With HSE06@PBE, we obtain for a two-dimensional (2D) nanosheet of ordered In0.5Ga0.5Se [P6_3mc, hexagonal] (2-layer slab) a calculated minimum vertical band gap of 1.761 eV.
Calculations on the (1 1 1) antifluorite Mg2Ge surface (14.7-Å-thick slab) with PW91 (remark: doubtful: it includes the strain energy of another functional's geometry) yield a surface energy per unit area of 0.57 J m⁻².
With r2SCAN, we obtain for a (1 0 0)-oriented surface of KMgBi intermetallic [P4/nmm, tetragonal] (9.7-Å-thick slab) an electron affinity χ of 2.63 eV.
Calculations on B_C in GeSiCSn [P3m1, trigonal] (-3% biaxial strain in the (0001) plane (indexed on the ordered cell), 11.1% B doping) with PBEsol yield a unit cell dimension a of 3.594 Å, a unit-cell parameter c of 6.285 Å, a mean shortest interatomic distance from the doping site of 1.974 Å and a per-atom volume change ΔV/V0 of 0.519 %.
With PBEsol, we obtain for a (10-11)-oriented surface of MgAl2 intermetallic [P-3m1, trigonal] (10.1-Å-thick slab) a mean distance to the closest neighbouring atom of 2.833 Å, a film thickness (nucleus to nucleus) of 10.30 Å and a closest atom–atom distance of 2.739 Å.
With PBE, we obtain for the (1 0 0) WGeSi surface [I4mm, tetragonal] (6.5-Å-thick slab) a work function φ of 4.78 eV.
With PBE, we obtain for a (1 1 0)-oriented surface of CuAl3 intermetallic [P4/mmm, tetragonal] (5.9-Å-thick slab) (remark: doubtful: it includes the strain energy of another functional's geometry) a surface energy per unit area of 1.12 J m⁻².
Calculations on ordered KAl0.5In0.5Te2 [I-42m, tetragonal] with LDA yield an E_form of -0.74 eV/atom.
Calculations on neutral O_i in alpha-Al2S3 [P6_1, hexagonal] (calculated in a cell of 30 atoms) with PBE yield a displacement d_max of the most displaced host atom of 1.517 Å.
With PBE, we obtain for a two-dimensional (2D) nanosheet of MoSeTe [P6_3mc, hexagonal] (1L) (remark: doubtful) an electron affinity χ of 4.11 eV.
Calculations on a neutral Se-on-W antisite (next to 6 Se) in WSeS [P-6m2] (24-atom cell, from the pure elements) with PBE+D3(BJ) yield an E_form of 5.22 eV.
With WC, we obtain for the (3 1 1) fcc Mg surface (8.1-Å-thick slab) (remark: doubtful: it includes the strain energy of another functional's geometry) a surface energy per unit area of 0.78 J m⁻². In experiments on Mg (P63/mmc), the mean surface energy is 0.79 J/m².
Calculations on In substituting for Si (next to 4 Mo, 5 Si and 1 Ta) in TaWMo2Si8 [Pmmm] (6.25% In) with r2SCAN yield a unit cell dimension a of 3.230 Å, a b lattice parameter of 6.526 Å, a unit-cell parameter c of 8.008 Å, a mean distance between the dopant and its 10 nearest neighbours of 2.729 Å and a per-atom volume change ΔV/V0 of 2.920 %.
Calculations on the (11-20) ordered InP0.5Sb0.5 surface [R-3m, rhombohedral] (4.0-Å-thick slab) with r2SCAN yield a calculated energy band gap of 0.00 eV.
With LDA, we obtain for neutral Ga_i in ordered GaP0.25As0.75 [R3m, rhombohedral] (pure-element reservoirs, 32-atom supercell) (remark: doubtful: it includes the strain energy of another functional's geometry) an E_form of 2.80 eV.
With PBE, we obtain for ordered Co2Hf0.5Zr0.5Si2 [Cmmm, orthorhombic] a V/N of 13.4 A^3/atom.
With GLLB-SC, we obtain for TeSe5 [C2] an electron band mass of 0.10 m₀.
With PBE, we obtain for TiAl intermetallic [P-3m1, trigonal] a D(E) averaged from about 0.4 eV below to about 0.4 eV above EF of 0.805 states/eV per atom.
With PBE, we obtain for the (110) surface of IrTe2 [C2/m] (9.3 Å film) a mean distance to the closest neighbouring atom of 2.584 Å, a film thickness (nucleus to nucleus) of 8.660 Å and a closest atom–atom distance of 2.506 Å.
With PBE, we obtain for the (100) surface of PdNiAlBi [Pmn21] (6.3 Å film) a surface energy per unit area of 0.90 J m⁻².
With HSE06, we obtain for a two-dimensional (2D) nanosheet of PtS2 (platinum sulfide) [P-3m1, trigonal] (3-layer slab) an ionization potential (IP) of 5.84 eV.
With PBEsol, we obtain for the (1 1 0) cubic GaP surface (3.9-Å-thick slab) an electron affinity χ of 3.83 eV. In experiments on it, the electron affinity is 3.74 eV ((110) face, photoemission ionisation energy less the band gap).
Calculations on Mo4S7Se [P3m1] with r2SCAN+D3(BJ) yield a unit cell dimension a of 3.185 Å and a unit-cell parameter c of 24.82 Å.
With PBE, we obtain for RuNiAl2 [P4/mmm] (remark: doubtful: it includes the strain energy of another functional's geometry) an E_form of -0.67 eV/atom.